{"compound": "tetragonal MgLa₂Y", "space_group": "P4mm, no. 99", "system": "under biaxial strain of +0.8% in the (001) plane", "method": "r2SCAN meta-GGA", "out-of-plane strain normal to (001) [%]": -1.140}
{"compound": "trigonal Pt₂SeS₃", "space_group": "P-3m1, no. 164", "method": "r2SCAN+D3(BJ)", "density [g cm⁻³]": 8.112, "mean nearest-neighbour (NN) spacing [angstrom]": 2.406, "a-axis lattice constant [angstrom]": 7.177, "c-axis length [angstrom]": 5.188, "mean nearest-neighbour (NN) distance of sulfur for a coordination number of 3 [angstrom]": 2.389, "mean nearest-neighbour (NN) distance of selenium for a coordination number of 3 [angstrom]": 2.506}
{"compound": "cubic VOsSb", "space_group": "F-43m, no. 216", "method": "AM05", "average volume per atom [Å^3/atom]": 18.1}
{"compound": "Na2PbCl6", "space_group": "P-3m1", "method": "r2SCAN meta-GGA", "remark": "doubtful: two programs disagree under PBEsol", "average volume per atom [Å^3/atom]": 31.0}
{"compound": "trigonal CsKPF₆", "space_group": "P3m1, no. 156", "method": "SevenNet-0 (machine-learned potential)", "average volume per atom [Å^3/atom]": 27.5}
{"compound": "TaNbRu3Co3", "space_group": "P4mm", "method": "TM", "mean density of states in a window of roughly ±0.2 eV centred on E_F [states/eV per atom]": 1.046}
{"compound": "hexagonal dimanganese nitride (Mn₂N)", "space_group": "P6₃/mmc, no. 194", "system": "under biaxial strain of +1.2% in the (0001) plane", "method": "HSE12s", "average volume per atom [Å^3/atom]": 8.9}
{"compound": "trigonal Mo₂SSe₂Te", "space_group": "P3m1, no. 156", "method": "rVV10", "min. optical phonon freq. at Γ (imag. as negative) [cm^-1]": 22.56}
{"compound": "monoclinic TaSn₃S₅Se₃", "space_group": "Pm, no. 6", "method": "GGA-PBEsol", "mean density of states in a window of roughly ±0.4 eV centred on E_F [states/eV per atom]": 0.193}
{"compound": "orthorhombic Cd₄MgTe₅", "space_group": "Imm2, no. 44", "method": "r2SCAN meta-GGA", "ΔH_f [eV per atom]": -0.66}
{"compound": "tetragonal InGa₄N₅", "space_group": "I-4m2, no. 119", "measured": "InGa4N5 (alloy, P63mc): band gap 2.66 eV (film, 45 nm, band-edge photoluminescence peak)", "method": "v2-sregTM", "computed band-gap energy [eV]": 1.12}
{"compound": "Sr2Sc2O5", "space_group": "C2/m", "method": "GGA-PBEsol", "hole conductivity effective mass (directional harmonic mean) [m0]": 1.391, "shear modulus (VRH average) [GPa]": 44.31, "Hill-averaged Young's modulus [GPa]": 113.4, "Voigt-Reuss-Hill Poisson ratio ν_VRH": 0.280, "longitudinal acoustic velocity (polycrystalline average) [km s⁻¹]": 5.740}